## ordered Ge0.125Si0.875 (Cm), at a pressure of 1.5 GPa
DFT (PBEsol) results
lattice constant a: 12.73 Å
unit-cell parameter b: 3.842 Å
unit-cell parameter c: 6.648 Å
mass per unit volume: 2.792 g/cm^3
⟨d_NN⟩: 2.342 Å
d_min(Si–first shell): 2.332 Å

## GaYN2 (P3m1)
MACE-MPA-0 (machine-learned potential) results
formation energy: -0.89 eV/atom

## SrMgCl4 (R-3m)
LDA (VWN) results
effective mass of electrons: 0.37 m_e

## GeSi2N4 (P2_1/m)
DFT (PBEsol) results
computed minimum vertical band gap: 3.771 eV

## La2Ru6InSi3 (Pmm2), +3% strain along [001], no Poisson relaxation
DFT (PBE) results
near-Fermi-level density of states (DOS, window half-width ≈ 0.4 eV): 0.827 states/eV per atom

## In2Ga5As7 (Cm), 33% unlike-species pairs, Cm ordering
PBEsol+D3(BJ) results
remark: doubtful: it includes the strain energy of another functional's geometry
formation energy: -0.19 eV/atom

## La5YO9 (R3)
DFT (PBEsol) results
remark: doubtful: it includes the strain energy of another functional's geometry
formation energy: -3.67 eV/atom

## ordered W0.5Mo0.5S2 (P-6m2)
rev-vdW-DF2 results
mass per unit volume: 6.305 g/cm^3
⟨d_NN⟩: 2.413 Å
lattice constant a: 3.169 Å
unit-cell parameter c: 12.36 Å
average distance from the Mo site to its 6 nearest neighbors: 2.410 Å

## HfSnO4 (R-3m), at a pressure of 2.5 GPa
DFT (PBEsol) results
volume change: -1.032 %

## Ga4N3P (P3m1), -3% biaxial strain in the (10-10) plane
DFT (PBE) results
unit-cell parameter c: 10.87 Å
mass per unit volume: 5.514 g/cm^3
⟨d_NN⟩: 1.984 Å
d_min(P–first shell): 2.204 Å
maximum first-shell bond length around phosphorus: 2.321 Å
lattice strain perpendicular to the (10-10) planes: 2.122 %

## ordered Mg0.75Zn0.25O (C2/m), ε_biax = -3.6% in the (001) plane, all other strains zero
DFT (PBEsol) results
⟨d_NN⟩: 2.039 Å
d_min(Zn–first shell): 2.071 Å
maximum first-shell bond length around zinc: 2.129 Å

## GaB2N2P (P3m1), at a pressure of 12 GPa
HSE06@PBE results
computed band gap: 1.41 eV

## CuZnSn2O6 (R3)
PBEsol+D3(BJ) results
magnetic moment: 0.10 Bohr magnetons per atom

## hexagonal close-packed zinc
PET-OMat-S (machine-learned potential) results
remark: doubtful: it relaxed to a cell whose proportions differ from the given one's by over 8%
compression modulus: 64 GPa
experiment: bulk modulus 69.6 GPa (polycrystal, 293 K)

## HgGeNP (P-6m2), lattice fixed to that of HgSiNP
rev-vdW-DF2 results
⟨d_NN⟩: 2.192 Å
average distance from the Ge site to its 3 nearest neighbors: 2.192 Å

## ZrGe3O8 (Pm)
DFT (PBEsol) results
average distance from the Ge site to its 5 nearest neighbors: 1.855 Å

## Ti2NBr (Pmm2)
DFT (PBE) results
maximum first-shell bond length around bromine: 3.418 Å

## calcium copper oxychloride (I4/mmm)
DFT-LDA results
average volume per atom: 15.0 Å³ per atom
experiment: volume 15.99 Å³/atom (diffraction)

## FeCoB2 (I-4m2)
DFT (PBE) results
average volume per atom: 7.9 Å³ per atom

## SnZrGe2Se8 (Pmm2), at a pressure of 8 GPa
PBE+D3(BJ) results
lattice constant a: 3.540 Å
unit-cell parameter b: 5.127 Å
unit-cell parameter c: 13.72 Å
mass per unit volume: 6.583 g/cm^3
⟨d_NN⟩: 2.555 Å
d_min(Se–first shell): 2.455 Å

## TlBr (F-43m)
DFT (PBEsol) results
average volume per atom: 48.8 Å³ per atom
experiment: TlBr (Pm-3m): volume 31.52 Å³/atom (diffraction)

## InGaAlN3 (P3m1)
DFT (PBE) results
Voigt–Reuss–Hill shear modulus: 81.31 GPa
aggregate Young's modulus Y (VRH): 207.8 GPa
single-crystal elastic constant C11: 280.4 GPa
single-crystal elastic constant C12: 93.35 GPa
single-crystal elastic constant C13: 78.25 GPa

## Sr2RuNbO6 (C2/m), under biaxial strain of -1.6% in the (001) plane
MACE-MPA-0 (machine-learned potential) results
average volume per atom: 12.9 Å³ per atom

## Li8SiGeO8 (Amm2), ε_[010] = -0.5%, uniaxial
DFT (PBE) results
lattice constant a: 6.031 Å
unit-cell parameter b: 7.697 Å
unit-cell parameter c: 7.380 Å
mass per unit volume: 2.755 g/cm^3
⟨d_NN⟩: 1.822 Å
d_min(Ge–first shell): 1.779 Å